In the lab, bulk Ru (P63/mmc) shows a band gap of 0 eV (a metal, no gap). Within MS2, the (0001) facet of hexagonal close-packed elemental ruthenium (17.0 Å film) is found to have a calculated band gap Eg of 0.00 eV.
A neutral Be vacancy (site 3 of 3) in Cd3Be3S5Se (P3m1) (36-atom cell, from the pure elements) was studied in WC (remark: doubtful: it includes the strain energy of another functional's geometry), where its energy of formation equals 3.89 eV.
Within GGA-PBE, the (001) surface of MnP-type PdGe (Pnma) (6.3 Å film) is found to have a mean nearest-neighbour (NN) spacing of 2.512 Å, a geometric slab thickness excluding atomic radii of 5.147 Å and a separation of the closest pair of atoms of 2.506 Å.
Within HSE06@PBE, a 2D form of moly disulfide is found to have a VBM depth below vacuum of 6.07 eV.